Simulation summary

With r2SCAN+rVV10, we obtain for chalcopyrite copper gallium ditelluride (No. 122) a gap slope with pressure of 86.4 meV/GPa, a calculated gap slope with log volume of -4.99 eV, a calculated least direct gap slope with log volume of -4.99 eV and a hydrostatic bulk modulus of 57.7 GPa. As measured, it has a bulk modulus of 51.5 GPa (from speeds of sound).

With r2SCAN+rVV10, we obtain for C₈H₁₀BLiO₁₀ (No. 2) a gap slope with pressure of -48.7 meV/GPa, a calculated gap slope with log volume of 0.57 eV, a calculated least direct gap slope with log volume of 0.67 eV and a hydrostatic bulk modulus of 11.8 GPa.